* ordered Sn$_{0.25}$Si$_{0.75}$ in P3m1, (0001) biaxial strain, ε = +2%: GFN1-xTB (tight binding) E$_{strain}$ 7.994 meV atom⁻¹, average in-plane stress (tensile positive) 2.634 GPa
* rock-salt indium nitride: GGA-PBEsol longitudinal sound speed in the polycrystalline material 6.123 km/s, S-wave velocity of the polycrystalline material 3.510 km/s, θ$_{D}$ from elastic constants 499.3 K [experiment: InN (P63mc): Debye temperature 674 K (300 K)]
* SnGeO4 in Cmmm: GGA-PBE hole effective mass (harmonic mean over directions) 1.447 m_0
* MgZn2Te3 in P3m1: GGA-PBEsol ρ$_{calc}$ 5.016 g cm⁻³, average nearest-neighbor distance 2.652 Å, lattice parameter a 4.364 Å, cell parameter along the c axis 10.80 Å, Zn-site bond length averaged over the 4 nearest neighbours 2.650 Å
* PtIn2 in Fm-3m: PET-OMAD-S (machine-learned potential) formation energy per atom -0.47 eV/atom
* AsB$_{2}$Sb in P-4m2: GGA-PBEsol θ$_{D}$ from elastic constants 551.5 K
* A15 AuTa$_{3}$: SCAN V/N 17.2 A^3/atom [experiment: volume 17.78 Å³/atom (diffraction)]
* AlMo3 in P4/mmm: GGA-PBE (remark: doubtful) N(E) within ~0.2 eV of E$_{F}$ 0.875 states/eV per atom, mean Fermi speed 3.316 10⁵ m/s
* 2H-tin disulfide in P-3m1, under 1 GPa: PBE+D3(BJ) lattice parameter a 3.655 Å, cell parameter along the c axis 5.642 Å, ρ$_{calc}$ 4.651 g cm⁻³, average nearest-neighbor distance 2.576 Å, shortest bond length from Sn to its first coordination sphere 2.576 Å, maximum distance from Sn to its first-shell neighbors 2.576 Å [experiment: SnS2 (berndtite, P-3m1) at ambient pressure: density 4.5 g/cm³ (synthetic); SnS2 (hexagonal, P-3m1) at ambient pressure: a = 3.65, c = 5.88 Å]
* Pt$_{2}$Sr in Fd-3m: GGA-PBEsol ρ$_{calc}$ 13.62 g cm⁻³, average nearest-neighbor distance 2.899 Å, lattice parameter a 7.754 Å, Pt-site bond length averaged over the 6 nearest neighbours 2.741 Å [experiment: density 13.65 g/cm³ (Cu2Mg type (C15)), a = 7.777 Å (powder)]
* NaCl-type strontium oxide, (001) biaxial strain, ε = +2.25%: rigid-ion Morse (force field) E$_{strain}$ 9.241 meV atom⁻¹, average in-plane stress (tensile positive) 3.619 GPa
* omega-titanium: AM05 N(E) within ~0.2 eV of E$_{F}$ 0.951 states/eV per atom, mean Fermi speed 2.317 10⁵ m/s
* hcp rhenium, (10-10) biaxial strain, ε = -3%: GGA-PBE (remark: doubtful) mean Fermi speed 4.691 10⁵ m/s
* Au$_{2}$CuIn in P-6m2: GGA-PBEsol (remark: doubtful) mean Fermi speed 9.592 10⁵ m/s
* C$_{3}$Ti$_{2}$Zr in I4/mmm: r²SCAN V/N 11.2 A^3/atom
* ordered Mg$_{0.5}$Cd$_{0.5}$S in P3m1, under uniaxial strain of +3% in the [0001] direction: PBE0@PBE calculated E$_{g}$^dir 3.569 eV
* ordered Cd$_{0.5}$Zn$_{0.5}$Se in P-4m2: MS2 formation energy per atom -0.60 eV/atom
* tetragonal TiRuPtSi₂ in I-4m2: GGA-PBEsol elastic tensor component C$_{33}$ 351.2 GPa, elastic tensor component C$_{44}$ 38.87 GPa, free-carrier plasma energy averaged over all directions 4.389 eV, in-plane Drude plasma frequency 3.845 eV, Drude plasma energy ħω_p along the c axis 5.311 eV, orientationally averaged ρλ figure of merit 12.28 10⁻¹⁶ Ω m²
* NbRuNiAl in P4mm: MACE-MPA-0 (machine-learned potential) lowest zone-center optical phonon frequency (negative if imaginary) 107.6 1/cm
* BGaP$_{2}$ in R3m: GGA-PBE hole effective mass (harmonic mean over directions) 0.262 m_0
* cubic ReO3 in Pm-3m, at 15 GPa: GGA-PBEsol V/N 12.7 A^3/atom [experiment: ReO3 (Pm-3m) at ambient pressure: volume 13.02 Å³/atom (diffraction)]
* GeO$_{2}$Pt in R-3m: GGA-PBEsol B$_{0}$ 164 GPa
* F$_{3}$Mg$_{3}$N in Pm-3m, (111)-plane biaxial strain: +2.4%, cell clamped out of plane: GGA-PBEsol average nearest-neighbor distance 2.139 Å, shortest bond length from Mg to its first coordination sphere 2.139 Å, maximum distance from Mg to its first-shell neighbors 2.139 Å
* 2H-copper indium oxide: PET-OMat-S (machine-learned potential) orientation-averaged phonon thermal conductivity at room temperature 16.76 W/(m K), in-plane (⊥ c) lattice thermal conductivity at room temperature 12.81 W/(m K), phonon thermal conductivity along the c-axis at room temperature 24.67 W/(m K), average lattice thermal conductivity of the isotopically pure crystal at room temperature 17.04 W/(m K)
* strontiofluorite (strontium fluoride), (001) biaxial strain, ε = -1.6%: PET-OMat-S (machine-learned potential) E$_{strain}$ 3.471 meV atom⁻¹, average in-plane stress (tensile positive) -2.103 GPa
* zinc-blende AlP in F-43m, +2.4% biaxial strain in the (001) plane, other dimensions held: r²SCAN E$_{strain}$ 14.24 meV atom⁻¹, average in-plane stress (tensile positive) 4.481 GPa
* AlCTi$_{2}$ MAX phase, (0001)-plane biaxial strain: +2%, cell clamped out of plane: GGA-PBEsol average nearest-neighbor distance 2.310 Å, shortest bond length from Ti to its first coordination sphere 2.113 Å, maximum distance from Ti to its first-shell neighbors 2.113 Å
* B2 PtSc: GGA-PBEsol ρ$_{calc}$ 11.51 g cm⁻³, average nearest-neighbor distance 2.823 Å, lattice parameter a 3.260 Å, Pt-site bond length averaged over the 8 nearest neighbours 2.823 Å [experiment: a = 3.268 Å]
* NaN3 in R-3m, +2% uniaxial strain along [0001]: mBJ calculated energy band gap 5.34 eV
* zinc-blende Si$_{0.5}$Ge$_{0.5}$, (001) biaxial strain, ε = +0.5%: BLYP hole effective mass (harmonic mean over directions) 0.083 m_0, E$_{strain}$ 0.416 meV atom⁻¹, average in-plane stress (tensile positive) 0.649 GPa
* boron nitride in P-6m2, under 3 GPa: GW (G0W0@PBE) calculated energy band gap 5.92 eV [experiment: BN (P-6m2) at ambient pressure: optical gap 6.04 eV (deep-UV cryogenic micro-photoluminescence of the exciton)]
* NNaZn in F-43m: MACE-MPA-0 (machine-learned potential) lowest zone-center optical phonon frequency (negative if imaginary) 175.8 1/cm